With PBEsol, we obtain for Mo3Co2NiSi3 (P3m1) (+2% uniaxial strain along [1-100], other dimensions held) a density of states within about 0.2 eV of the Fermi level of 0.607 states/eV per atom, an energy relative to the unstrained cell of 4.138 meV/atom and a uniaxial stress, positive in tension of 4.677 GPa.
With HSE06+D3(BJ), we obtain for ordered In₂SSe₁.₅Te₀.₅ (No. 6) (P = 4.5 GPa) a computed band gap of 0.33 eV.
Calculations on V₆PdGa (No. 200) with r2SCAN yield a formation energy of -0.19 eV/atom.
With HSE06, we obtain for Ni2InCuSn4 (P-3m1) (remark: without LO-TO splitting) a highest zone-center phonon frequency of 220 cm-1.
With DD-RSH-CAM, we obtain for C₁₂H₂₈NiP₂Se₄ (No. 14) (P = 1.5 GPa) a computed band gap of 5.49 eV.
In experiments on unstrained AgCNS (Pnnm), the volume is 20.16 Å³/atom (diffraction). With r2SCAN, we obtain for orthorhombic AgCNS (Pnnm) (+2% biaxial strain in the (001) plane) a volume of 20.3 Å³/atom.
With SevenNet-0 (machine-learned potential), we obtain for IrCo₁₂Ga₃ (No. 123) a bulk modulus of 186 GPa.
In experiments on Cd0.5Zn0.5Se (alloy, F-43m), the band gap is 2.1 eV (experimental value quoted from Adachi's 2009 compilation). With HSE06, we obtain for ordered Cd₀.₅Zn₀.₅Se (No. 33) a computed smallest direct gap of 1.916 eV.
With PET-MAD-S 1.6 (machine-learned potential), we obtain for In7Ge5 (Pmm2) a lowest optical phonon at the zone centre (negative if imaginary) of -51.89 cm⁻¹.
With PBEsol, we obtain for Ti₄RhCo₃ (No. 123) a formation energy of -0.49 eV/atom.
Calculations on LiCuGa₂Se₂S₂ (No. 5) with r2SCAN-L yield a volume of 20.7 Å³/atom.
With r2SCAN, we obtain for Fe₆IrSi (No. 166) (remark: doubtful: two programs disagree under PBEsol) a density of states within about 0.2 eV of the Fermi level of 0.626 states/eV per atom and a spin polarisation near the Fermi level of -36.82 %.
With PBEsol, we obtain for MgCdGe (No. 216) (+2.25% axial strain in the [111] direction) an energy relative to the unstrained cell of 1.641 meV/atom and a uniaxial stress, positive in tension of 1.152 GPa.
Calculations on In4HgTe3 (Pmmm) with OFR2 yield a density of states within about 0.4 eV of the Fermi level of 0.423 states/eV per atom.
Calculations on VZnCd₂Al₃ (No. 12) with PBEsol yield a volume of 17.5 Å³/atom.
Calculations on Zr₃Te₂ (No. 139) (-1.5% biaxial strain parallel to (001)) with rev-vdW-DF2 yield a volume of 24.7 Å³/atom.